First-principles data

ZnIn2Se4 (I-4) by GGA-PBEsol => atomic volume 26.3 Å^3/atom; vs observed: volume 26.60 Å³/atom (diffraction)
Al3GaIn2N6 (#8), -0.8% axial strain in the [010] direction by PBE+D3 => theoretical E_gap 1.64 eV
zinc blende ZnS (#216) by PET-OMAD-S+D3(BJ) (machine-learned potential) => atomic volume 18.7 Å^3/atom; vs observed: volume 19.84 Å³/atom (diffraction)
B-niobium pentoxide (#15) by SevenNet-0 (machine-learned potential) => atomic volume 12.7 Å^3/atom; vs observed: volume 11.91 Å³/atom (diffraction)
wurtzite GaSb (P63mc) by PET-OMat-S (machine-learned potential) => atomic volume 30.0 Å^3/atom
Cs2MnTe2 (#72) by WC => net magnetization 1.00 Bohr magnetons per atom
L11 CoPt (#166) by r²SCAN => density of states within about 0.2 eV of the Fermi energy 0.864 states/eV per atom, Fermi-surface average of vF 4.459 10⁵ m/s, spin polarization ratio near the Fermi energy -62.31 %, max. atomic spin moment ms 2.017 μB; vs observed: CoPt (CuAuI type, P4/mmm): ordered moment 1.6 μB (for Co, ordered)
AgNi2Sn (#216) by DFT-LDA => atomic volume 13.9 Å^3/atom
ZnO (P42/mnm) by PET-MAD-S 1.6 (machine-learned potential) => c44 32.94 GPa
B2La (#191), biaxial ε∥ = +1.5%, (11-20) plane by GGA-PBEsol => density of states within about 0.2 eV of the Fermi energy 0.588 states/eV per atom, Fermi-surface average of vF 5.238 10⁵ m/s, average in-plane stress (σxx + σyy)/2 (tensile > 0) 2.336 GPa
NbO4Ti (#29) by r²SCAN (remark: doubtful) => atomic volume 11.7 Å^3/atom
AgCuNiSn (#216) by GGA-PBEsol => ΔEf 0.03 eV per atom